DFT results

hexagonal Ti₈VB₁₈ (P6/mmm); r2SCAN; bulk modulus B_0 264 GPa
orthorhombic BaHgSe₂ (Cmc2₁); r2SCAN+rVV10; bulk modulus B_0 40 GPa
cubic RbNbO₃; r2SCAN+rVV10; V/N 13.1 Å³/atom; vs observed: RbNbO3 (P-1): volume = 17.24 Å³/atom (diffraction)
orthorhombic PbI₂ (Cccm); r2SCAN+rVV10; shear modulus 8 GPa; modulus of elasticity in tension 21 GPa; vs observed: PbI2 (CdI2 type, P-3m1): shear modulus = 6.59 GPa (298 K, Hill average of single-crystal elastic constants, Brillouin scattering)
Ag2InAlTe4 (I-4); r2SCAN+rVV10; density 5.66 g/cm3; formation energy with respect to competing phases 0 meV per atom; cohesion energy 3.20 eV per atom
rhombohedral Ti₃N₂ (R3̄c); r2SCAN; V/N 11.1 Å³/atom
rhombohedral KThAsSe (R3m); HSE06; theoretical band gap 2.31 eV
CsLiNi12Sb2O18 (P1); r2SCAN+U; maximum local magnetic moment 1.67 μB; magnetization 0.12 T; magnetic energy difference ΔE = E_other − E_FM (lowest-energy other order) -66 meV per magnetic atom
Li3Ag2AuGa4Al2O12 (C2/m), (001) surface; r2SCAN; surface energy 1.13 J/m^2
PtZr8As4Te8 (R-3m); r2SCAN; V/N 25.0 Å³/atom
orthorhombic NiBi₃ (Pnma); r2SCAN; theoretical band gap 0.00 eV; vs observed: band gap = 0 eV (a metal, no gap)
chalcopyrite Ga₀.₅Al₀.₅As; r2SCAN+rVV10; bulk modulus B_0 76 GPa
Li32Te15 (Im-3m), no spin; r2SCAN+rVV10; V/N 22.9 Å³/atom
orthorhombic BaCrO₃ (Pnma); r2SCAN; shear modulus 32 GPa; modulus of elasticity in tension 84 GPa
trigonal HfAl₄C₄ (P3̄m1); r2SCANh; theoretical band gap 0.52 eV
monoclinic Ca₁₂Hf₅GeO₂₄ (P2/m); HSE06; theoretical band gap 4.92 eV
tetragonal Cu₃Ge (I4/mmm); r2SCAN; shear modulus 48 GPa; modulus of elasticity in tension 129 GPa
orthorhombic Ni₂CuAl(012) (Pmma); RPBE (remark: on (012), C next to Ni, O to Al, Cu and Ni); final-state energy E_FS for CO dissociation (adjacent fragments, RPBE) -0.08 eV
rhombohedral LaY₂B₆(123̄2) (R3̄m); r2SCAN; surface energy 1.48 J/m^2
cubic W₃CoGa₂C(110) (Fd3̄m), spin-unpolarized; PBEsol; surface energy 2.55 J/m^2
cubic ordered Mg₀.₇₅Zn₀.₂₅S (P4̄3m); HSE06; theoretical direct band gap 4.10 eV
Lu5CdSc5SiO18 (Pc); r2SCAN0; theoretical band gap 5.82 eV
cubic LuScCu₄ (F4̄3m); r2SCAN; density 8.55 g/cm3; formation energy with respect to competing phases 53 meV per atom; cohesion energy 4.19 eV per atom; density of states at the Fermi level 0.76 per eV per atom
rhombohedral CaVO₂(101̄4) (R3̄m); r2SCAN (remark: on (10−14), nearest to V); DFT-r2SCAN reaction barrier for H₂ dissociation from the adsorbed molecular precursor 1.23 eV; energy barrier for dissociating gaseous H₂ on the surface (r²SCAN) 0.98 eV; r2SCAN energy of H₂ fragments coadsorbed on neighboring sites -0.05 eV; energy of the H₂ dissociation transition state with the r2SCAN functional 0.98 eV
monoclinic Bi₄SbS₇(101̄) (Cm); r2SCAN+rVV10 (remark: perhaps lowered by a distortion); surface energy 0.36 J/m^2
tetragonal TaW₄GeB₂(100) (I4/mcm); r2SCAN; work function φ 4.39 eV
triclinic CaPtSiO₅ (P1̄), compare: mixture; RPBE; V_0 (RPBE) 12.45 Å³/atom; formation energy computed using the RPBE functional -1.842 eV per atom
Cr3Te4 (P-3m1); r2SCAN+rVV10; V/N 24.7 Å³/atom
hexagonal LiCdAlF₆ (P6₃22); vdW-DF-cx; enthalpy of formation -3.03 eV per atom
Cr5B4 (P42/mmc); PBEsol; net spin moment 0.00 μB/atom
BaV2WO6 (Amm2); r2SCAN; total (electronic + ionic) dielectric constant ε_0 for screening of a point charge 11.8
monoclinic Lu₃BiS₆ (P2₁/m); r2SCAN+rVV10; density 6.15 g/cm3; formation energy with respect to competing phases 101 meV per atom; cohesion energy 5.24 eV per atom